DFT results

Cd3Zn3S5Se (#156)
functional: PET-OMat-S (machine-learned potential)
E_f: -0.7 eV per atom

rock-salt NbC
functional: LDA
density of states within about 0.2 eV of the Fermi energy: 0.363 states/eV per atom

Tl3AsSe2S (Cm), -0.8% uniaxial strain along [001]
functional: PBEsol
harmonic mean of the directional hole effective masses: 0.434 m0

cubic perovskite SrCoO3 (#221), FM
functional: PBEsol
magnetic moment per atom: 0.5 μ_B/atom
experiment: SrCoO3 (cubic perovskite, Pm-3m): saturation moment per atom 0.5 μB

Na14Ni2O9 (P-3)
functional: PBE+U
magnetic moment per atom: 0.2 μ_B/atom

Ti2HfO5 (#8)
functional: r²SCAN
computed band gap Eg: 0.0 eV

W3TaS2Se6 (Pm)
functional: GFN1-xTB (tight binding)
atomic volume: 18 Å³ per atom

ZrSiO4 (#166)
functional: MACE-MPA-0 (machine-learned potential)
atomic volume: 10 Å³ per atom
experiment: ZrSiO4 (I41/amd): volume 10.95 Å³/atom (diffraction)

Hf4TiSnSi2O16 (#115)
functional: PBE
computed band gap Eg: 3.9 eV

AlB3N4 (#44)
functional: PET-OMat-S+D3(BJ) (machine-learned potential)
atomic volume: 11 Å³ per atom

1T-SnSe2 (#164)
functional: PBE+D3(BJ)
remark: doubtful
static dielectric constant ε0: 22
experiment: static permittivity 10 (along c, infrared reflectivity)

ordered W0.5Mo0.5SSe, isolated sheet
functional: PBE
remark: doubtful
ionisation energy: 5.3 eV